Calculated properties

Q: What does PBEsol give for FeSbI (Pmn2_1, no. 31) (remark: doubtful: the gap is so narrow that the bands may be inverted)?
A: The mean electron mass is 1.23 m_e.

Q: What does HSE06@PBE give for AlB2N2P (Cm) (-1.5% uniaxial strain along [001], other dimensions held)?
A: The calculated band gap is 1.6 eV.

Q: What does PBE give for niobium phosphide (P6_3/mmc, no. 194)?
A: The volume is 16 Å³/atom.

Task: estimate the PET-MAD-S 1.6 (machine-learned potential) result for HgZnSeTe (R3m, no. 160) (-1% biaxial strain in the (10-10) plane).
Answer: volume 29 Å³/atom

Task: estimate the PET-OMAD-S (machine-learned potential) result for gallium phosphide (R-3m, no. 166) (-1% biaxial strain in the (11-20) plane).
Answer: volume 20 Å³/atom
In experiments on unstrained GaP (F-43m), the volume is 20.24 Å³/atom (diffraction).

Q: What does PBEsol give for ZrSnGeSi3N8 (R3m) (-1.2% uniaxial strain along [0001])?
A: The calculated smallest direct gap is 1.087 eV.

Task: estimate the PBE result for a sheet of ZrS2 (-1.5% uniaxial strain along a shortest lattice vector).
Answer: energy relative to the unstrained cell 2.150 meV/atom and uniaxial stress, positive in tension -1.137 N/m

Q: What does LDA+U give for zinc-blende ZnO (-1.5% biaxial strain in the (111) plane)?
A: The lowest optical phonon at the zone centre (negative if imaginary) is 436.0 cm⁻¹.

Task: estimate the PBEsol result for Ge2Ga2Te5 (P-3m1, no. 164).
Answer: calculated band gap 0.0 eV

Task: estimate the PET-MAD-S 1.6+D3(BJ) (machine-learned potential) result for Sc2AlN3 (C2/m) (-1.5% uniaxial strain along [100]).
Answer: energy relative to the unstrained cell 3.433 meV/atom and uniaxial stress, positive in tension -7.098 GPa

Task: estimate the GFN1-xTB (tight binding) result for In4SbAs3 (P-43m) (remark: without LO-TO splitting).
Answer: top optical phonon 219 cm-1

Task: estimate the PBEsol result for 1T-palladium ditelluride (at 1.5 GPa).
Answer: lattice constant a 4.015 Å, lattice constant c 5.029 Å, density 8.553 g/cm³, mean distance to the nearest neighbour 2.688 Å, shortest distance from Pd to its first shell of neighbours 2.688 Å and longest distance from Pd to its first shell of neighbours 2.688 Å
Measurements on PdTe2 (CdI2 type, P-3m1) at ambient pressure find a density of 8.29 g/cm³ (polycrystal). Measurements on PdTe2 (merenskyite, P-3m1) at ambient pressure find a = 4.037, c = 5.132 Å.

Task: estimate the PBE+D3(BJ) result for Hf2ZrSe3Te3 (P3m1, no. 156).
Answer: energy of formation -1.1 eV/atom

Q: What does PBEsol give for PtCuAl2 (P-3m1, no. 164)?
A: The density of states within about 0.2 eV of the Fermi level is 0.403 states/eV per atom and the mean Fermi velocity is 8.625 10⁵ m/s.

Task: estimate the PBEsol result for TaNb5AsP5 (Cm, no. 8) (+0.75% biaxial strain in the (010) plane).
Answer: longest distance from Nb to its first shell of neighbours 2.603 Å and strain normal to the (010) plane -0.615 %

Q: What does PET-OMAD-S (machine-learned potential) give for TaTi7Si8 (Pmmm, no. 47)?
A: The lowest optical phonon at the zone centre (negative if imaginary) is -29.95 cm⁻¹.

Task: estimate the PBE result for TaBiP2O10 (Pm, no. 6).
Answer: volume 14 Å³/atom

Task: estimate the PBE result for Sn3S2Te (P-3m1, no. 164) (remark: without LO-TO splitting).
Answer: top optical phonon 210 cm-1

Q: What does revPBE give for a freestanding sheet of VSn2S6?
A: The work function is 5.9 eV.

Q: What does rev-vdW-DF2 give for CdBeH2F2 (Cmmm, no. 65)?
A: The calculated band gap is 3.2 eV.

Task: estimate the PBE result for spinel cobalt orthosilicate (+1.5% biaxial strain in the (001) plane).
Answer: volume 10 Å³/atom
Measurements on unstrained Co2SiO4 (Pnma) find a volume of 10.57 Å³/atom (diffraction).

Q: What does PBEsol give for Pb5S2Se2Te (I-4m2, no. 119) (at 1 GPa)?
A: The density is 7.580 g/cm³, the mean distance to the nearest neighbour is 2.857 Å, the shortest distance from Te to its first shell of neighbours is 3.065 Å, the longest distance from Te to its first shell of neighbours is 3.065 Å and the change in volume is -21.28 %.

Task: estimate the PBEsol result for alpha-zirconium (+2.25% shear strain between [0001] and [1-100]) (remark: without LO-TO splitting).
Answer: top optical phonon 168 cm-1

Task: estimate the GFN1-xTB (tight binding) result for ordered Sn0.125Ge0.125Si0.75 (Pm, no. 6) (+0.75% uniaxial strain along [010]).
Answer: volume 23 Å³/atom